NiIn₆Bi₂ in P-62m, (10-10)-oriented surface, 20.6 Å slab by N12 => work function 3.76 eV
Pb2Hf5ZrO14 in Pm by GGA-PBEsol => harmonic mean of the directional hole effective masses 2.149 mₑ, ΔH_mix relative to PbZr₃O₇ (P21/m) and PbHf₃O₇ (P21/m) -0.473 meV atom⁻¹
Pb2CdSnSe4 in R3m by GGA-PBEsol => bulk modulus K 58 GPa
FeAl in Imma, (001) surface, 16.3 Å film by MS-PBEl => spin polarization around the Fermi energy -30.23 %, maximum atom-resolved spin moment 2.464 μ_B
Cd7STe6 in R3m by TM => calculated maximum bandgap in the neighbourhood of the Fermi energy 0.568 eV, calculated energy gap between occupied and unoccupied states 0.568 eV
tribarium silicate in I4/mcm, Lu_Ba center (8-fold site), on 1 of 12 sublattice sites by BEEF-vdW (remark: doubtful: it includes the strain energy of another functional's geometry) => substitution energy 1.42 eV
AgZn₂Ga in R3m by GGA-PBEsol => bulk modulus K 89 GPa
GeSi₃C in R-3m, (11-20)-oriented surface, 7.2 Å slab by mBEEF => DOS within ~0.2 eV of E_F 0.252 states/eV per atom
GaAl₂PSb₂ in Imm2, (100)-oriented surface, 10.5 Å slab by N12-SX => calculated energy band gap 1.28 eV
vanadium(IV) oxide in P-1, (010)-oriented surface, 10.0 Å slab by r²SCAN => average nearest-neighbor distance ⟨d_NN⟩ 1.742 Å, slab thickness between the outermost nuclei 8.930 Å, separation of the closest pair of atoms 1.660 Å
Nb₅Se₄ in I4/m, (110)-oriented surface, 13.9 Å slab by r²SCAN => calculated energy band gap 0.00 eV; vs experiment: bulk Nb5Se4 (I4/m): band gap = 0 eV (a metal, no gap)
Sc₃PdAg₃O₈ in C2/m by PBEsol+DMFT => maximum dynamically screened moment of a d shell in the paramagnetic state 0.018 μ_B, maximum instantaneous local moment of a d shell 1.113 μ_B
L12 FeNi3 in Pm-3m by GGA-PBEsol => average volume per atom 10.6 Å^3/atom; vs experiment: volume = 11.14 Å³/atom (diffraction)
YRh₄NiGa₂ in P4/mmm, neutral Ga_Y center, 32-site supercell by r²SCAN => average outward displacement of the defect's nearest neighbors -0.086 Å, maximum host-atom displacement Δr_max 0.153 Å
TiPt₂ in Immm, (010)-oriented surface, 9.4 Å slab by GGA-PBEsol => work function 4.60 eV
KPbP in P6₃mc, neutral K_Pb center, 24-atom supercell, referenced to the pure elements by r2SCAN+rVV10 => formation energy E_f 1.43 eV
SrCu₂Al₃ in Cmcm, neutral Cuᵢ center, 24-site supercell by r²SCAN => DOS within ~0.4 eV of E_F 0.213 states/eV per atom
Pd₁₂CuIn₃ in P4/mmm by r²SCAN => cell length a 4.005 Å, c lattice constant 15.48 Å
HfTi3C2As2 in P3m1 by PET-MAD-S 1.6 (machine-learned potential) => minimum optical phonon frequency ω_min at the Γ point (imaginary modes negative) 110.2 1/cm
M-YTaO4 in C2/c, Pd substituting for Y, 1 in 4 by HSE06 => cell length a 6.881 Å, b lattice parameter 11.02 Å, c lattice constant 5.000 Å, ⟨d_NN⟩ (dopant site, 8-fold coordination) 2.409 Å, ΔV_atom/V_atom -0.892 %
BeZnSn₂As₄ in I-4 by r2SCAN+rVV10 => calculated maximum bandgap in the neighbourhood of the Fermi energy 0.829 eV, calculated energy gap between occupied and unoccupied states 0.829 eV
NaGdSe₂ in R-3m, (11-20)-oriented surface, 8.3 Å slab by MACE-MPA-0 (machine-learned potential) => surface formation energy 0.69 J m-2
ZrAg₄ in Immm, (001)-oriented surface, 7.3 Å slab by SCAN+rVV10 => DOS within ~0.2 eV of E_F 0.440 states/eV per atom
Cs₂KCrBr₆ in Fm-3m, (110)-oriented surface, 7.9 Å slab by r²SCAN => surface formation energy 0.17 J m-2